Calculated properties

orthorhombic Ni2Pt [Cmcm, #63] / HSE06 / volume per atom: 12.9 Å³ per atom
tetragonal SnMn2 [P4/nmm, #129] / PET-OMat-S (machine-learned potential) / lowest Γ-point phonon frequency excluding acoustic modes (imaginary reported as negative): 79.83 cm⁻¹
monoclinic GaIn5Se6 [Cm, #8] / PET-OMat-S+D3(BJ) (machine-learned potential) / compression modulus: 26 GPa
Sr4SbBiO [I4mm] / r2SCAN-L / hole effective mass mh* harmonically averaged over directions: 0.302 m₀
tetragonal Hg3SeTe2 [I-4m2, #119] / PBEsol+D3(BJ) / volume per atom: 31.9 Å³ per atom
Li2SrPbBi2 [P-3m1] / SevenNet-l3i5 (machine-learned potential) (remark: without LO-TO splitting) / highest optical phonon frequency at Γ: 235 cm⁻¹
orthorhombic Ag2SOH2 [Pmn2_1, #31] / PBEsol / calculated Eg^dir: 1.105 eV
LaRhGa6 [P4/mmm] / PET-OMAD-S (machine-learned potential) (remark: without LO-TO splitting) / highest optical phonon frequency at Γ: 248 cm⁻¹
monoclinic YNbO4 (yttrium niobate) [C2/m, #12] / PBEsol / lowest Γ-point phonon frequency excluding acoustic modes (imaginary reported as negative): -29.48 cm⁻¹ / average ε∞: 4.314 / n∞ (orientational average): 2.077
HfPd2Al [P63/mmc] / PET-OMAD-S (machine-learned potential) / compression modulus: 152 GPa
trigonal GaNaAsH [P3m1, #156] / evGW0@r2SCAN / calculated Eg^dir: 2.661 eV
monoclinic CrCoCu2O4 [C2/m, #12], biaxial ε∥ = +1.2%, (001) plane / r2SCAN (remark: doubtful: the run may have ended in a false, metastable or unconverged electronic or spin state) / volume per atom: 10.5 Å³ per atom
tetragonal RuSrP [P4/nmm, #129], biaxial ε∥ = -2.4%, (001) plane / r2SCAN / lattice parameter a: 3.923 Å / lattice constant c: 9.256 Å / crystal density: 5.121 g/cc / mean nearest-neighbour (NN) spacing: 2.599 Å / shortest bond length from P to its first coordination sphere: 2.310 Å / longest P–X distance (X = first-shell neighbor): 2.310 Å
NbNiCd [F-43m] / LDA / electronic DOS in a window of about ±0.2 eV centered on the Fermi energy: 1.494 states/eV per atom / Fermi-surface average of vF: 2.245 10⁵ m/s
Sc2InAlN4 [Cmmm] / r2SCAN / compression modulus: 214 GPa
Hg4ZnSe4Te [Imm2] / Stillinger-Weber (force field) / lowest Γ-point phonon frequency excluding acoustic modes (imaginary reported as negative): 35.82 cm⁻¹
cubic W (tungsten) [Pm-3n, #223], biaxial ε∥ = +1.2%, (110) plane / PBEsol / volume per atom: 16.1 Å³ per atom [experiment: unstrained W (Pm-3n): volume = 16.42 Å³/atom (diffraction)]
tetragonal Sc2Y2Ge2N [I4/mmm, #139] / LDA / electronic DOS in a window of about ±0.2 eV centered on the Fermi energy: 0.774 states/eV per atom
Au3BiS4 [I-42m] / LDA / calculated band gap: 0.00 eV
tetragonal NiPd2Ta [P4/mmm, #123], biaxial ε∥ = -2.4%, (001) plane / vdW-DF2 (remark: without LO-TO splitting) / highest optical phonon frequency at Γ: 214 cm⁻¹
rhombohedral GaIn3S3Se3 [R3, #146] / HSE06 / volume per atom: 22.8 Å³ per atom
Sc6HfZrCu4 [I4/mmm] / r2SCAN / E_f: -0.18 eV atom⁻¹
tetragonal SnGaAg2 [P4/mmm, #123] / SCAN+rVV10 / E_f: 0.11 eV atom⁻¹
Ba2F2ClBr [P4mm] / WC / calculated band gap: 5.02 eV